Simulation summary

Ni15Al4 [P4/mmm] was studied in DFT (PBEsol), where its net moment equals 0.24 μB/atom.
HfWTi2O8 [Cmmm] was studied in PBEsol+U, where its density of states within about 0.4 eV of the Fermi level equals 0.286 states/eV per atom, its spin polarisation near the Fermi level equals 57.57 % and its largest spin moment on one atom equals 0.977 μB.
Al5GaN6 [P31m] was studied in PET-MAD-S 1.6 (machine-learned potential), where its volume equals 10.6 Å³/atom.
In3AlAs4 [Cc] was studied in PET-OMat-S (machine-learned potential), where its volume equals 28.0 Å³/atom.
Within PBE+U, EuInF5 [P212121] is found to have a volume of 15.8 Å³/atom.
Measurements on TiC (NaCl structure, Fm-3m) find a bulk modulus of 242 GPa (from elastic constants). Within DFT (PBEsol), zincblende TiC is found to have a bulk modulus of 173 GPa.
PtCo2Al6 [P4/mmm] (8 GPa) was studied in LAK, where its density of states within about 0.2 eV of the Fermi level equals 0.428 states/eV per atom.
Within DFT (PBE), Cu2SSe [P3m1] (10 GPa) is found to have a volume of 16.8 Å³/atom.
Within r2SCAN meta-GGA, a 2D form of TlI (biaxial strain ε∥ = +1.5%) is found to have an energy relative to the unstrained cell of 2.291 meV/atom and a mean in-plane stress, positive in tension of 0.394 N/m.
TaWTi2N4 [P3m1] (+1.6% uniaxial strain along [0001]) was studied in DFT (PBEsol), where its lattice constant a equals 2.867 Å, its lattice constant c equals 22.49 Å, its density equals 10.71 g/cm³, its mean distance to the nearest neighbour equals 2.162 Å, its shortest distance from Ta to its first shell of neighbours equals 2.204 Å and its longest distance from Ta to its first shell of neighbours equals 2.231 Å.
Within HSE06@PBE, CdZrO2Br2 [P4mm] is found to have a calculated band gap of 3.03 eV.
BaTe3 [P-421m] (uniaxially strained by -1.2% along [100]) was studied in DFT (PBEsol) (remark: without LO-TO splitting), where its top optical phonon equals 145 cm-1.
When CaO (Fm-3m) is measured, the smallest direct gap is 6.88 eV (NaCl type, single crystal, 2 K, direct gap at X point). Within r²SCANh+D4+SOC, rock-salt CaO [Fm-3m] is found to have a calculated smallest direct gap of 5.468 eV.
K5LiSe3 [P-62m] was studied in DFT (PBE) (remark: doubtful), where its hole mass (harmonic mean over directions) equals 2.649 m_e.
In the lab, AlN (F-43m) shows a smallest direct gap of 5.93 eV (film, spectroscopic ellipsometry). Within HSE06 hybrid DFT, zincblende AlN (under biaxial strain of +2% in the (111) plane, other dimensions fixed) is found to have a calculated smallest direct gap of 5.215 eV.
Na2SbNbO6 [R-3] was studied in DFT (PBEsol), where its static permittivity equals 32.7.